DFT-r2SCAN run on Al3InAsSb3 (#160), (11-20) facet, thickness t = 17.3 Å finished: electron affinity = 4.1 eV
HSEsol run on WMoSe3Te (#31), 2D sheet, 2-layer stack (remark: doubtful) finished: electron affinity = 4.4 eV
DFT-r2SCAN run on GeSb2Se2Te2 (#160), 2D sheet, layer count 1 (remark: doubtful) finished: electron affinity = 4.5 eV
DFT-PBE run on TiO2, (100) thin film, ~9 Å thick, outermost O replaced by S finished: electron affinity = 6.1 eV
rev-vdW-DF2 run on 2H-WTe2, 2D sheet, 3-layer stack finished: electron affinity = 3.9 eV
DFT-PBE run on Al2AsP (#156), (11-20) facet, thickness t = 9.8 Å finished: electron affinity = 4.0 eV
DFT-PBE run on LiGaS2 (#160), (11-20) facet, thickness t = 9.0 Å finished: electron affinity = 4.0 eV
TPSS run on HfGeN2O (#9), (010) facet, thickness t = 9.3 Å finished: electron affinity = 2.6 eV
LAK run on galena (PbS) (#225), (001) facet, thickness t = 14.8 Å finished: electron affinity = 3.1 eV [experiment: PbS (Fm-3m): electron affinity 4.6 eV (300 K)]
DFT-PBE run on marcasite-type FeP2 (Pnnm), (010) surface, 16.9 Å film (remark: doubtful) finished: electron affinity = 5.2 eV
PBE+D3 run on MgH4ZnO4 (#10), 2D sheet, 2-layer stack finished: electron affinity = 1.3 eV
DFT-r2SCAN run on GaP, (110) facet, thickness t = 7.7 Å finished: electron affinity = 4.1 eV [experiment: electron affinity 3.74 eV ((110) face, photoemission ionisation energy less the band gap)]